Computed values

GGA-PBEsol predicts that an ultrathin sheet of MoW2Te2SSe3 (-0.75% in-plane biaxial strain) (remark: doubtful) has an electron affinity χ of 3.6 eV. GGA-PBEsol gives SnPb4Se5 (R-3m) (+1% isotropic strain within the (0001) plane) a V/N of 28 Å³/atom. GGA-PBE predicts that a sheet of HfZrSe4 (+1.6% biaxial strain in its plane) has an IP of 5.7 eV. GGA-PBEsol predicts that NiBaSe2 (R-3m) (+2% biaxial strain parallel to (0001), zero out-of-plane strain) has an average distance from each atom to its closest neighbor of 2.798 Å, a minimum first-shell coordination distance d_min of Ni of 2.666 Å and a distance from nickel to the furthest atom in its first coordination sphere of 2.666 Å. Measurements on ZnF2 (P42/mnm) find a C44 of 39.5 GPa, a Poisson's ratio of 0.334 (rutile, 296 K, Hill average from single-crystal elastic constants, ultrasonic pulse), a longitudinal speed of sound of 5.737 km/s (rutile, 298 K, Hill average of single-crystal constants, ultrasonic pulse), a transverse speed of sound of 2.818 km/s (rutile, 298 K, Hill average of single-crystal constants, ultrasonic pulse) and a Debye temperature of 416.7 K (rutile, 296 K, from elastic constants, from Hill average sound velocities at room temperature, ultrasonic pulse). SevenNet-l3i5 (machine-learned potential) predicts that rutile ZnF2 (P42/mnm) has a C44 of 30.89 GPa, a ν_VRH of 0.349, a longitudinal wave speed cL in a polycrystal of 5.486 km/s, a shear sound speed (polycrystalline) of 2.640 km/s and an elastic-constant Debye temperature TD of 383.5 K. r2SCAN+D3(BJ) predicts that MoHfS4 (Cm) has an average distance from the Hf site to its 6 nearest neighbors of 2.521 Å. r²SCAN predicts that ordered Hf0.25Ti0.75N (Cmmm) (+3% isotropic strain within the (100) plane) has a DOS near EF (about ±0.2 eV) of 0.425 states/eV per atom, an E(ε) − E(0) of 31.11 meV/atom and a ⟨σ∥⟩ (tension positive) of 16.05 GPa. GGA-PBEsol predicts that ordered Cs0.5Li0.5HO (Pm) (constrained to the RbLiH2O2 lattice) has an average distance from each atom to its closest neighbor of 1.414 Å and an average distance from the Cs site to its 14 nearest neighbors of 3.054 Å. PET-MAD-S 1.6 (machine-learned potential) gives Zn6MoV (P4/mmm) a C44 of 100.3 GPa, a ν_VRH of 0.258, a longitudinal wave speed cL in a polycrystal of 5.380 km/s, a shear sound speed (polycrystalline) of 3.071 km/s and an elastic-constant Debye temperature TD of 424.6 K. PET-OMAD-S (machine-learned potential) gives ordered Hf0.5Zr0.5SiO4 (C222) (under uniaxial strain of +1% in the [100] direction, other dimensions fixed) a minimum optical phonon frequency ω_min at the Γ point (imaginary modes negative) of 107.9 1/cm. HSE06@PBE predicts that ordered In0.25Ga0.25Al0.5P (Cm) (-3% isotropic strain within the (001) plane) has a computed direct gap Eg,dir of 2.385 eV. rSCAN gives TaCo2Ti (P4/mmm) (remark: not the ground state) a DOS near EF (about ±0.2 eV) of 0.813 states/eV per atom, a mean Fermi velocity ⟨vF⟩ of 2.828 10⁵ m/s, a spin polarization near the Fermi level of 77.78 % and a maximum atom-resolved spin moment of 1.467 Bohr magnetons. GGA-PBE predicts that PtPdSi2 (Pmc21) (+1.5% uniaxial strain along [010]) has a DOS near EF (about ±0.2 eV) of 0.258 states/eV per atom, an E(ε) − E(0) of 1.666 meV/atom and a uniaxial stress σ (positive in tension) of 2.418 GPa. HSE06@PBE predicts that Al2Ga4P3As3 (P3m1) (uniaxial strain ∥ [11-20]: +1%) has a computed direct gap Eg,dir of 1.508 eV. GGA-PBEsol gives RuCuBaYO5 (P4mm) a DOS near EF (about ±0.2 eV) of 0.421 states/eV per atom, a spin polarization near the Fermi level of -0.22 % and a maximum atom-resolved spin moment of 0.271 Bohr magnetons. MACE-MPA-0 (machine-learned potential) predicts that SnPb2S2Se (Imm2) (+1.5% isotropic strain within the (001) plane) has an E(ε) − E(0) of 3.017 meV/atom and a ⟨σ∥⟩ (tension positive) of 1.151 GPa. GGA-PBE gives half-Heusler BiNiMg (F-43m) a V/N of 21 Å³/atom. GGA-PBEsol gives NiCo2VSi2 (P21/m) (uniaxial strain ∥ [001]: -0.5%) a V/N of 11 Å³/atom. GLLB-SC predicts that anti-Ruddlesden-Popper Ca4Sb2O (+1.6% isotropic strain within the (001) plane) has a conduction-band effective mass of 0.27 m₀. Measurements on BiIn (P4/nmm) find a volume of 29.88 Å³/atom (diffraction). LDA predicts that zincblende BiIn has a V/N of 37 Å³/atom. optB86b-vdW predicts that a sheet of WS2 (remark: without LO-TO splitting) has a top zone-centre optical mode of 432 1/cm. GGA-PBE gives corundum-type Rh2O3 a V/N of 11 Å³/atom. GGA-PBE predicts that ordered Mg0.5Cd0.5Se (P3m1) has a crystallographic density Dx of 4.334 g/cc, an average distance from each atom to its closest neighbor of 2.620 Å, a lattice constant a of 4.315 Å, a unit-cell parameter c of 7.001 Å and an average distance from the Cd site to its 4 nearest neighbors of 2.667 Å. GGA-PBE gives cubic AlLaO3 (Pm-3m) (+2% biaxial strain parallel to (001), zero out-of-plane strain) (remark: without LO-TO splitting) a top zone-centre optical mode of 637 1/cm.